First-principles data

H5P3O10 (space group P1, no. 1)
functional: r²SCAN+rVV10
density: 2.40 g/cm³
cohesive energy: 4.60 eV/atom

RbSn3As3 (space group Pnma, no. 62)
functional: r²SCAN+rVV10
volume: 29.9 Å³ per atom

SrNb2O6 (space group P63/mcm)
functional: r2SCAN
magnetic moment: 0.00 μB per atom

CaMnO2 (space group P21/m, no. 11)
functional: r²SCAN+U
calculated least direct gap: 3.21 eV

brownmillerite-type Ca2Co2O5 (space group Ima2, no. 46)
functional: r²SCAN+U
density: 4.32 g/cm³
states at Fermi level: 0.09 per eV per atom

IrTeCl (space group P63/mmc, no. 194)
functional: r²SCAN+rVV10
formation energy: -0.43 eV per atom

Tl2PbTe2 (space group R3m, no. 160)
functional: r²SCAN+rVV10
magnetic moment: 0.00 μB per atom

Hf2Ir2Zn (space group P4/mbm, no. 127)
functional: PBE
volume: 18.4 Å³ per atom

NaC2N3 (space group C2, no. 5)
functional: r2SCAN
density: 2.14 g/cm³
energy above competing phases: 32 meV/atom
cohesive energy: 5.33 eV/atom

LiPbCl3 (space group Ia-3, no. 206)
functional: r²SCAN+rVV10
volume: 25.1 Å³ per atom

GdAu2 (space group P6222, no. 180)
functional: r2SCAN
magnetic moment: 2.48 μB per atom

aluminium selenide (Al2Se3) (space group Pnma, no. 62)
functional: r²SCAN+rVV10
density: 3.74 g/cm³
energy above competing phases: 30 meV/atom
cohesive energy: 4.08 eV/atom
expt.: Al2Se3 (phase not stated): cohesive energy = 3.93 eV per atom (heats of formation); Al2Se3 (α): density = 3.91 g/cm³

MnCuGe (space group F-43m)
functional: r2SCAN
bulk modulus: 96 GPa

RbAu(SO4)2 (space group P-1)
functional: HSE06
volume: 15.9 Å³ per atom
expt.: volume = 14.54 Å³/atom (diffraction)

LuYF6 (space group Fm-3m)
functional: r2SCAN
density: 3.92 g/cm³
energy above competing phases: 94 meV/atom
cohesive energy: 6.06 eV/atom

calcium diantimonide (CaSb2) (space group P21/m, no. 11)
functional: r2SCAN
density: 5.34 g/cm³
energy above competing phases: 17 meV/atom
cohesive energy: 3.10 eV/atom
states at Fermi level: 0.082 per eV per atom